Simulation summary

Ru4Pd4SbAs3 (P-43m) by DFT (PBEsol) => volume 16 Å³ per atom
SrFeRhAs2 (I-4m2), (100) facet, d_slab = 6.0 Å by HSE06 hybrid DFT (remark: doubtful) => work function 3.7 eV
KCdAs (P4/nmm), (100) facet, d_slab = 6.8 Å by TASK => theoretical band gap 1.5 eV
KICl2 (P63/mmc), (11-20) facet, d_slab = 12.5 Å by DFT (PBEsol) => ionization potential 5.8 eV
B20 RuGe, substitutional Sn on the Ge site (Sn(Ge)), 25% Sn substitution by HSE06 hybrid DFT => theoretical widest gap near the Fermi level 0.509 eV, theoretical gap between filled and empty levels 0.509 eV [expt.: undoped RuGe (B20 cubic, P213): band gap 0.15 eV (ceramic, electrical resistivity)]
PtSi2 (Pnnm), (100) facet, d_slab = 11.3 Å by r2SCAN+SOC => density of states within about 0.2 eV of the Fermi level 0.437 states/eV per atom
Cd2ZnSSe2 (P3m1), neutral Cd-site vacancy (V(Cd)) (site 2 of 4), vs. pure elements, 36 atoms/cell by r2SCAN meta-GGA => formation energy 4.4 eV
NbRhPtPd (I-4m2), neutral antisite Nb on the Pd sublattice (Nb(Pd)), 32-atom simulation cell by r2SCAN meta-GGA => density of states within about 0.4 eV of the Fermi level 0.580 states/eV per atom
Ca3NSb (P63/mmc), Sn substituting for Sb, 1 in 6 by r2SCAN meta-GGA => lattice constant a 6.877 Å, lattice constant c 5.906 Å, mean distance from the doped site to its 12 nearest neighbours 3.528 Å, change in volume per atom -0.284 %
NiV2O6 (Amm2), (010) facet, d_slab = 8.0 Å by HSE06 hybrid DFT => net magnetic moment 0.2 μB per atom
Si5C (Cm), Sb substituting for Si (site 3 of 10), 1 in 30 by r2SCAN meta-GGA => substitution energy 1.7 eV
InAl3N4 (Amm2), neutral Al vacancy (site 1 of 2), 32-atom cell, from the pure elements by DFT (PBEsol) (remark: doubtful) => formation energy 9.1 eV
HfGe2Si3N8 (C2/m), neutral N-site vacancy (V(N)) (next to 2 Ge and 2 Si), vs. pure elements, 56 atoms/cell by r2SCAN+SOC => formation energy 3.8 eV
Cs3Rb2I5 (C2/m), (100) facet, d_slab = 7.6 Å by HISS => electron affinity 1.7 eV
VMoNi12Ga2 (I4/mmm) by r2SCAN meta-GGA => volume 11 Å³ per atom
ScCu4Al (F-43m), neutral N interstitial defect (N(i)), 24-atom simulation cell by HSE06 hybrid DFT => density of states within about 0.4 eV of the Fermi level 0.217 states/eV per atom
Cd6Se5Te (P31m) by DFT (PBEsol) => formation energy -0.5 eV per atom
Ba5InGa2 (I4/mcm), neutral Ga-on-In antisite, 32-atom cell by DFT (PBEsol) (remark: doubtful: it relaxed to a cell whose proportions differ from the given one's by over 8%) => density of states within about 0.4 eV of the Fermi level 1.184 states/eV per atom
SrTaNO2 (I4cm) by DFT (PBEsol) => hole mass (harmonic mean over directions) 0.530 m_e, shear modulus (Hill average) 105.1 GPa, Young's modulus (Hill average) 257.2 GPa, elastic constant C11 306.8 GPa, elastic constant C12 96.08 GPa, elastic constant C13 97.74 GPa
RhCoCuAl3 (Amm2), (010) facet, d_slab = 6.2 Å by r2SCAN meta-GGA => mean distance to the nearest neighbour 2.464 Å, distance between the film's outermost nuclei 4.613 Å, shortest distance between two atoms 2.390 Å
TaNbO5 (Pmc21) by r2SCAN meta-GGA => density 4.869 g/cm³, mean distance to the nearest neighbour 1.855 Å, lattice constant a 3.559 Å, lattice constant b 5.619 Å, lattice constant c 12.07 Å, mean distance from Ta to its 5 nearest neighbours 1.928 Å
Ga8P3As3Sb2 (Amm2), neutral Ga-site vacancy (V(Ga)) (next to 4 P), vs. pure elements, 32 atoms/cell by r2SCAN+SOC (remark: doubtful: it includes the strain energy of another functional's geometry) => formation energy 3.9 eV
NbCo4Ni (F-43m), substitutional Hf on the Nb site (Hf(Nb)), 1 in every 4 substituted by r2SCAN meta-GGA => lattice constant a 6.620 Å, mean distance from the doped site to its 16 nearest neighbours 2.801 Å, change in volume per atom 0.856 %
Pd2InAl, thin (110)-oriented layer, about 9 Å thick, with gallium in place of the outermost aluminum by HSE06 hybrid DFT (remark: doubtful) => density of states within about 0.2 eV of the Fermi level 0.281 states/eV per atom
Si7C3 (Cm), substitutional Sb on the Si site (Sb(Si)) (site 4 of 7), 1 in every 21 substituted by r2SCAN+D3(BJ)-ATM (remark: doubtful: it includes the strain energy of another functional's geometry) => substitution energy 1.6 eV
ZrNi2Ga, thin (110)-oriented layer, about 8 Å thick, with aluminum in place of the outermost gallium by MVS => work function 3.9 eV
Ba2NiSbO6 (Fm-3m), substitutional Sn on the Sb site (Sn(Sb)), 1 in every 4 substituted by DFT (PBEsol) => density of states within about 0.4 eV of the Fermi level 0.498 states/eV per atom
Sr2Mg5Si3 (P4mm), neutral antisite Si on the Mg sublattice (Si(Mg)) (8-fold site), 30-atom simulation cell by HSE12 => density of states within about 0.4 eV of the Fermi level 0.162 states/eV per atom
CrGa4 (Im-3m), neutral Ga vacancy, 25-atom cell, Ga-rich by SG4 (remark: doubtful: it includes the strain energy of another functional's geometry) => formation energy 3.4 eV
MoAs2 (C2/m) by HSE06 hybrid DFT => density of states within about 0.4 eV of the Fermi level 0.213 states/eV per atom
AlB2-type MgB2, substitutional Cu on the Mg site (Cu(Mg)), 4.17% Cu substitution by r2SCAN meta-GGA (remark: doubtful: the k-mesh, or the interpolation on it, may be too coarse) => density of states within about 0.4 eV of the Fermi level 0.207 states/eV per atom
Ni2SiO4 (Fd-3m), substitutional W on the Ni site (W(Ni)), 12.5% W substitution by r2SCAN meta-GGA (remark: doubtful: differences from other cells or methods may come from unequal k-meshes, smearings or other settings) => largest spin moment on one atom 1.668 μB